DFT results

PBE gives hexagonal titanium monosulfide in No. 194 an electronic DOS in a window of about ±0.2 eV centered on the Fermi energy of 0.624 states/eV per atom and a mean carrier speed at the Fermi energy of 2.650 10⁵ m/s.
PBE predicts that tetragonal potassium tetrafluoronickelate(II) in No. 139 has a maximum spin magnetic moment on a single atom of 1.566 μB. In experiments on it, the ordered moment is 2 μB (K2NiF4 type, for Ni).
r2SCAN predicts that hexagonal molybdenum phosphide in No. 194 (-1.5% biaxial strain in the (10-10) plane) has an electronic DOS in a window of about ±0.2 eV centered on the Fermi energy of 0.397 states/eV per atom.
PBE predicts that tetragonal lanthanum niobate in No. 88 (+1.5% biaxial strain in the (001) plane) (remark: without LO-TO splitting) has a highest-frequency Γ mode without LO–TO splitting of 774 1/cm. Measurements on LaNbO4 (C2/c) find a highest zone-centre phonon of 803 cm⁻¹ (at room temperature, by Raman spectroscopy, on a polycrystal).
GFN1-xTB (tight binding) gives an ultrathin sheet of S1 Se1 W1 (-1.6% biaxial strain in its plane) (remark: without LO-TO splitting) a highest-frequency Γ mode without LO–TO splitting of 430 1/cm.
r²SCAN+rVV10 gives monoclinic Mo3 Nb1 S7 Se1 in No. 6 (remark: doubtful: it includes the strain energy of another functional's geometry) a formation energy per atom of -1.07 eV/atom.
SCAN gives tetragonal Fe2 Ni1 Ru1 in No. 123 (on the lattice of RuFe2Pt) an electronic DOS in a window of about ±0.2 eV centered on the Fermi energy of 1.043 states/eV per atom, a mean carrier speed at the Fermi energy of 2.300 10⁵ m/s, a near-EF spin polarization of -42.07 % and a maximum spin magnetic moment on a single atom of 3.234 μB.
PBEsol gives GeTiO3 in Pm-3m a νH of 0.306, a polycrystalline longitudinal elastic wave velocity vl of 8.001 km/s, an aggregate shear-wave velocity VS of 4.231 km/s and a Debye temperature (elastic) of 626.8 K.